First-principles data

PBEsol gives LiNbO3-type zinc metatitanate (R3c) a crystallographic density D_x of 5.252 g/cm3, an average nearest-neighbour interatomic distance of 1.889 Å, a lattice constant a of 5.075 Å, a unit-cell parameter c of 13.71 Å and an average nearest-neighbor distance at the 6-coordinate Ti site of 1.984 Å. Experimentally, it has a = 5.095, c = 13.718 Å (powder X-ray diffraction). Experimentally, ZnTiO3 (R-3) has a density of 5.16 g/cm³.
PBEsol predicts that WMoO5 (C2/m) (C2/m order with 71% unlike pairs) has a crystallographic density D_x of 6.511 g/cm3, an average nearest-neighbour interatomic distance of 1.893 Å, a lattice constant a of 7.495 Å, a lattice parameter b of 7.573 Å, a unit-cell parameter c of 6.732 Å and a β (conventional cell) of 106.2 deg.
PBE gives cubic LaAlO3 (Pm-3m) a crystallographic density D_x of 6.438 g/cm3, an average nearest-neighbour interatomic distance of 2.061 Å, a lattice constant a of 3.807 Å and an average nearest-neighbor distance at the 12-coordinate La site of 2.692 Å. In the lab, it shows a = 3.791 Å (cubic perovskite). In the lab, LaAlO3 (pseudocubic perovskite, R-3c) shows a density of 6.51 g/cm³ (single crystal, 298 K).
LDA gives Zr6FeTe2 (P-62m) a crystallographic density D_x of 7.901 g/cm3, an average nearest-neighbour interatomic distance of 2.760 Å, a lattice constant a of 7.680 Å, a unit-cell parameter c of 3.531 Å and an average nearest-neighbor distance at the 6-coordinate Fe site of 2.547 Å. In the lab, Zr6FeTe2 (P-62m) shows a = 7.757, c = 3.625 Å (powder XRD).
PBEsol gives strontium zirconium oxide (P4mm) a crystallographic density D_x of 5.306 g/cm3, an average nearest-neighbour interatomic distance of 2.165 Å, a lattice constant a of 4.118 Å, a unit-cell parameter c of 4.187 Å and an average nearest-neighbor distance at the 6-coordinate Zr site of 2.077 Å. Experimentally, SrZrO3 (perovskite, Pnma) has a density of 5.458 g/cm³ (from unit-cell volume).
PBE gives ordered TaSi0.5Ge1.5 (Amm2) a crystallographic density D_x of 10.48 g/cm3, an average nearest-neighbour interatomic distance of 2.753 Å, a lattice constant a of 4.773 Å, a lattice parameter b of 4.770 Å, a unit-cell parameter c of 8.458 Å and an average nearest-neighbor distance at the 10-coordinate Ta site of 2.777 Å.
PBEsol gives intermetallic LaGa2 (P6/mmm) a crystallographic density D_x of 6.686 g/cm3, an average nearest-neighbour interatomic distance of 2.743 Å, a lattice constant a of 4.272 Å, a unit-cell parameter c of 4.374 Å and an average nearest-neighbor distance at the 3-coordinate Ga site of 2.466 Å. In the lab, it shows a = 4.32, c = 4.416 Å (AlB2 type).
LDA predicts that intermetallic ScMn2 (P6_3/mmc) has a crystallographic density D_x of 6.635 g/cm3, an average nearest-neighbour interatomic distance of 2.498 Å, a lattice constant a of 4.775 Å, a unit-cell parameter c of 7.851 Å and an average nearest-neighbor distance at the 16-coordinate Sc site of 2.834 Å. Experimentally, it has a = 5.03, c = 8.19 Å (MgZn2 type (C14)).
PBE+D3(BJ) predicts that Nb3Se2Te4 (P3m1) has a crystallographic density D_x of 7.380 g/cm3, an average nearest-neighbour interatomic distance of 2.704 Å, a lattice constant a of 3.555 Å, a unit-cell parameter c of 19.47 Å and an average nearest-neighbor distance at the 6-coordinate Nb site of 2.727 Å.
PBE gives lead palladium oxide (Pb2PdO3) (Immm) a crystallographic density D_x of 9.784 g/cm3, an average nearest-neighbour interatomic distance of 2.213 Å, a lattice constant a of 3.622 Å, a lattice parameter b of 4.077 Å, a unit-cell parameter c of 13.07 Å and an average nearest-neighbor distance at the 7-coordinate Pb site of 2.680 Å.
PBE+D3(BJ) predicts that P2Te3 (P21/c) has a crystallographic density D_x of 5.248 g/cm3, an average nearest-neighbour interatomic distance of 2.557 Å, a lattice constant a of 5.409 Å, a lattice parameter b of 16.61 Å, a unit-cell parameter c of 6.798 Å and a β (conventional cell) of 112.9 deg.
PBEsol predicts that Mg4Zn3O7 (C2/m) (C2/m order with 52% unlike pairs) has a crystallographic density D_x of 5.051 g/cm3, an average nearest-neighbour interatomic distance of 2.108 Å, a lattice constant a of 13.05 Å, a lattice parameter b of 3.000 Å, a unit-cell parameter c of 7.337 Å and a β (conventional cell) of 111.9 deg.
PBEsol gives spinel cadmium aluminate (uniaxially strained by -0.8% along [001]) a crystallographic density D_x of 5.184 g/cm3, an average nearest-neighbour interatomic distance of 1.961 Å, a shortest O–X distance (X in the first shell) of 1.937 Å, a longest O–neighbour distance in the first coordination sphere of 2.110 Å and a mean transverse strain ε_trans of 0.321 %.
PBEsol predicts that wurtzite MgS (P63mc) (started as wurtzite) has a crystallographic density D_x of 2.075 g/cm3, an average nearest-neighbour interatomic distance of 2.445 Å, a lattice constant a of 4.028 Å, a unit-cell parameter c of 6.420 Å and a shortest interatomic distance involving Mg of 2.445 Å. As measured, MgS (cubic, Fm-3m) has a density of 2.68 g/cm³ (298 K).
PBE gives ordered PbSe0.5Te0.5 (P3m1) a crystallographic density D_x of 6.306 g/cm3, an average nearest-neighbour interatomic distance of 3.019 Å, a lattice constant a of 5.363 Å, a unit-cell parameter c of 6.564 Å and an average nearest-neighbor distance at the 4-coordinate Pb site of 3.090 Å.
PBEsol gives HfZrNb4N6 (C2/m) a crystallographic density D_x of 9.214 g/cm3, an average nearest-neighbour interatomic distance of 2.176 Å, a lattice constant a of 10.01 Å, a lattice parameter b of 4.406 Å, a unit-cell parameter c of 6.240 Å and a β (conventional cell) of 108.1 deg.
PBE predicts that intermetallic HfCoGa5 (P4/mmm) has a crystallographic density D_x of 8.563 g/cm3, an average nearest-neighbour interatomic distance of 2.572 Å, a lattice constant a of 4.146 Å, a unit-cell parameter c of 6.610 Å and an average nearest-neighbor distance at the 12-coordinate Hf site of 2.900 Å.
r2SCAN gives ordered Zr0.2Ti0.8N (R-3m) a crystallographic density D_x of 5.862 g/cm3, an average nearest-neighbour interatomic distance of 2.139 Å, a lattice constant a of 3.043 Å and an average nearest-neighbor distance at the 6-coordinate Zr site of 2.252 Å.
PBEsol predicts that lithium silver selenide (LiAgSe) (P4/nmm) has a crystallographic density D_x of 6.213 g/cm3, an average nearest-neighbour interatomic distance of 2.595 Å, a lattice constant a of 3.983 Å, a unit-cell parameter c of 6.531 Å and an average nearest-neighbor distance at the 9-coordinate Se site of 2.717 Å.
PBEsol predicts that CsCl-type indium bismuthide has a crystallographic density D_x of 9.611 g/cm3, an average nearest-neighbour interatomic distance of 3.312 Å, a lattice constant a of 3.825 Å and a shortest interatomic distance involving Bi of 3.312 Å.
PBEsol gives manganese zinc nitride (Mn3ZnN) (Pm-3m) (-3% biaxial strain parallel to (001)) a crystallographic density D_x of 8.193 g/cm3, an average nearest-neighbour interatomic distance of 1.974 Å, a shortest Zn–X distance (X in the first shell) of 2.556 Å, a longest Zn–neighbour distance in the first coordination sphere of 2.618 Å and a (001) out-of-plane strain of 1.629 %.
PBEsol predicts that half-Heusler DyPtBi (+2.4% biaxial strain parallel to (001)) has a crystallographic density D_x of 12.38 g/cm3, an average nearest-neighbour interatomic distance of 2.913 Å, a shortest Dy–X distance (X in the first shell) of 2.913 Å, a longest Dy–neighbour distance in the first coordination sphere of 2.913 Å and a (001) out-of-plane strain of -2.014 %.
PBEsol gives rock-salt LaN (Fm-3m) (+1% biaxial strain in the (001) plane) a crystallographic density D_x of 6.928 g/cm3, an average nearest-neighbour interatomic distance of 2.606 Å, a shortest La–X distance (X in the first shell) of 2.606 Å, a longest La–neighbour distance in the first coordination sphere of 2.652 Å and a (001) out-of-plane strain of -0.754 %. In experiments on unstrained LaN (cubic, Fm-3m), the density is 6.9 g/cm³ (theoretical).
PBEsol predicts that yttrium gallium nitride (Y7GaN8) (P-6m2) has a crystallographic density D_x of 5.161 g/cm3, an average nearest-neighbour interatomic distance of 2.257 Å, a lattice constant a of 3.953 Å, a unit-cell parameter c of 19.12 Å and an average nearest-neighbor distance at the 4-coordinate Y site of 2.304 Å.